crystal; symmetry; system; functional; remark; result; expt.
FeTiTe; F-43m; -; DFT (r2SCAN); -; E_form -0.41 eV per atom; -
Sr3Al2As4; C2/c; -; r2SCANh; -; "optical dielectric constant 7.62; lowest Γ-point optical vibrational wavenumber 58 cm-1; highest zone-centre vibrational frequency including the LO shift 353 cm-1"; -
Bi3FeO7; P2_1; -; DFT (r2SCAN); -; volume 13.9 Å3/atom; -
La3BiSe2; P-3m1; -; DFT (r2SCAN); -; "crystal density 6.96 g/cm3; energy relative to competing phases 21 meV per atom; E_coh per atom 5.11 eV per atom; electronic density of states at the Fermi level N(EF) 0.47 per eV per atom"; -
KSn2; P6_3/mmc; -; DFT (r2SCAN); -; "r2SCAN plasma frequency 5.11 eV; ρ(300 K) for 8 nm × 8 nm wire from r2SCAN 54.1 μΩ·cm; Ziman resistivity ρe-ph at T = 77 K 9.47 μΩ·cm; r2SCAN Drude scattering time τ at 300 K 4.5 fs; r2SCAN relative temperature coefficient of the electron-phonon resistivity, d(ln ρ)/dT, at 300 K 0.340 % per K; resistivity anisotropy ρ_max/ρ_min (r2SCAN) 1.17"; -
pyrite-type tin dioxide; -; -; G0W0 with the Wannier-Mott model (from r2SCAN); estimated for the indirect exciton, with the direct one at 2.92 eV, and with the binding by the Wannier-Mott model; theoretical optical bandgap at the G0W0/BSE level 2.81 eV; SnO2 (rutile, P42/mnm): band gap 3.8 eV (powder, UV-vis-NIR diffuse reflectance)
Sc3SiN; Cmcm; start: r²SCAN; G0W0@r2SCAN; -; "G0W0 quasiparticle lifetime of electrons 2 eV above the Fermi level 3.6 fs; G0W0 electron inelastic mean free path at 2 eV 1.0 nm; τh at 2 eV (G₀W₀) 6.0 fs; inelastic mean free path (IMFP) of 2 eV holes from G₀W₀ 1.2 nm; G0W0 electron inelastic mean free path at 5 eV 0.2 nm"; -
Gd2SiI2; P-3m1; -; r2SCAN with the gap of HSE06, with independent particles; -; "extinction coefficient k of the film at 193 nm 1.82; film RI at 193 nm 2.12"; -
Li3LaAs2; P-3m1; -; r2SCAN+rVV10; -; E_form -1.18 eV per atom; -
zinc blende indium nitride; -; -; DFT (r2SCAN); -; net magnetic moment μ 0.00 μ_B/atom; -
MnCo8; I4/mmm; -; DFT (r2SCAN); -; "width of the energy window where the principal components of Re ε differ in sign 0.00 eV; chroma C* 5; CIE 1976 lightness (L*) 83; colour coordinate a* 1; colour coordinate b* 5; minimum principal-axis plasma energy ħω_p,min 6.13 eV"; -
Ti2NbSb; P4/mmm; (001) slab; DFT (PBEsol); -; E_vac − EF 4.87 eV; -
Bi2TeS2; R3m; gap: HSE06, wavelength: 589, thickness: 500; r2SCAN with spin-orbit coupling, by independent particles and with the shift to HSE06's gap; -; "difference in optical absorption threshold between polarizations including spin-orbit interaction 0.31 eV; α at 589 nm with spin–orbit interaction 45.32 per μm; upper limit of solar power conversion efficiency (PCE) for a 500 nm film with SOC included 9.9 %; IPA optical dielectric constant including spin-orbit interaction 20.89"; -
Pr2MgNi2; P4/mbm; -; DFT (r2SCAN); -; vF (rms) 3.65 10⁵ m/s; -
Zn3BeTe4; P-43m; (110) surface; DFT (r2SCAN); -; surface formation energy 0.33 J/m2; -
pyrite-type RuS2; Pa-3; -; DFT (r2SCAN); -; volume 14.9 Å3/atom; volume 14.72 Å³/atom (diffraction)
Mg2Al2Se5; P-3m1; -; r2SCAN+rVV10; -; E_form -1.21 eV per atom; -
sodium thallide; Cmcm; (101) slab; r2SCAN+rVV10; -; surface formation energy 0.42 J/m2; -
LaZnAl; C2/m; -; DFT (r2SCAN); -; volume 23.1 Å3/atom; -
InSiO3; P-31m; -; DFT (r2SCAN); -; lattice contribution to the thermal conductivity at 300 K, maximized over direction (Boltzmann equation, r2SCAN functional) 23.09 W/m·K; -
Fe6Ge2Si; P-62m; (10-10) slab; DFT (r2SCAN); -; E_vac − EF 4.62 eV; -
GeAs2S6; R3; (10-11) slab; r2SCAN+rVV10; -; surface formation energy 0.30 J/m2; -
BaSnGe3O9; P-6c2; -; r2SCAN's bands fitted to HSE06's (with spin-orbit coupling); -; band-gap energy of the bands employed, from HSE06 with spin-orbit coupling (SOC) 4.88 eV; -
Hf5Si4; P41212; -; DFT (r2SCAN); -; "modulus of rigidity (G) 95 GPa; modulus of elasticity 236 GPa"; -